DFT results

Compound, Symmetry, Case, Method, Calculated band gap [eV], expt.
SrO2, C2/c, -, GW (G0W0@r2SCAN), 6.1, -
Ba2Pt2InSnGe4, P4mm, 2 + 2 superlattice, HSE06, 0.0, -
Na2S2Sr, P-3m1, -, WC, 2.9, -
BaS2Sr2Te, Cc, -, HSE06, 2.7, -
AgAuCdCuSc4, R-3m, 2/2 superlattice, r2SCAN, 0.0, -
GeMg2O6Ti, C2/m, 1/1 superlattice, SCAN, 2.7, -
IrPtRh6, P4/mmm, 1/1 superlattice, HSE06, 0.0, -
WMoP2Br2, P3m1, -, HSE06+D3(BJ), 0.5, -
orthorhombic perovskite KNbO3, -, -, LDA, 2.2, -
Zn2C3, C2/m, -, HSEsol, 1.1, -
ordered MgAgAs0.5P0.5, P4mm, 3/3 superlattice, HSE06, 0.0, -
Se2Ti, R-3m, -, HSE06, 0.0, "Se2Ti (1T, normal state (1x1x1), P-3m1): band gap 0.07 eV (300 K, earlier equilibrium experiments)"
AgNb, Cmme, -, vdW-DF2, 0.0, -
ordered HfSi0.5Ge0.5O4, I-4m2, 1/1 superlattice, PBE0, 7.7, -
AlNb, I41/amd, -, PBEsol, 0.0, -
ZrTaC2, R-3m, 2 + 2 superlattice, PBEsol, 0.0, -